Computed values

tetragonal NbGe3 [I4/mmm, #139] by WC => calculated electronic band gap 0.00 eV
γ-CuI [F-43m, #216] by PET-OMAD-S+D3(BJ) (machine-learned potential) => average volume per atom 25.4 Å^3/atom; vs measured: volume = 27.74 Å³/atom (diffraction)